First-principles data

crystal, symmetry, system, method, result, experiment
trigonal Se, -, -, HSE06+D3, calculated direct band gap 2.384 eV, smallest direct gap 1.95 eV (at an unstated temperature)
NaIn₂GaI₄, "P2/m, monoclinic", -, r²SCAN, calculated direct band gap 1.645 eV, -
Rb₂AuBr, "R3̄m, rhombohedral", -, revM11, calculated direct band gap 7.490 eV, -
Cd₅ZnS₅Se, "P3m1, trigonal", -, evGW0@r2SCAN, calculated direct band gap 2.345 eV, -
CdPbBr₆, "R3̄, rhombohedral", -, DD-r2SCANH, calculated direct band gap 1.220 eV, -
K₂Li₂HfTe₄, "C222, orthorhombic", -, WC, calculated direct band gap 1.680 eV, -
Ge₃Si₄C₇, "R3m, rhombohedral", -, HSE12s+SOC, calculated direct band gap 4.310 eV; mh* (harmonic average over directions) 0.544 mₑ, -
SrH₂CdO₂Cl₂, "P3m1, trigonal", -, HSE06, calculated direct band gap 4.750 eV, -
TiPdGe, "F4̄3m, cubic", ε_biax = +1.5% in the (110) plane, LDA, calculated direct band gap 1.289 eV, -
ordered Cd₀.₄Hg₀.₄Zn₀.₂Te, "R3m, rhombohedral", -, HSEsol, calculated direct band gap 0.695 eV; mh* (harmonic average over directions) 0.140 mₑ, -
ordered Ba₀.₅Sr₀.₅Se₀.₅Te₀.₅, "R3m, rhombohedral", -, PBEsol+D3, calculated direct band gap 1.980 eV, -
ordered Cd₀.₅Zn₀.₅O, "I4̄2d, tetragonal", -, r²SCAN, calculated direct band gap 0.355 eV, -
ordered InAs₀.₅P₀.₂₅Sb₀.₂₅, "I4̄, tetragonal", ε_biax = +1% in the (001) plane, sX-LDA, calculated direct band gap 0.195 eV; strain energy per atom 1.432 meV per atom; average in-plane stress (tensile positive) 0.808 GPa, -
Rb₂HfF₆, "Fm3̄m, cubic", -, rSCAN, calculated direct band gap 7.880 eV, -
CdPb₂I₆, "C2/m, monoclinic", same cell size and shape as MgPb₂I₆, MS0, calculated direct band gap 2.710 eV, -
NaTe, P-1, -, vdW-DF-cx, calculated direct band gap 0.760 eV, -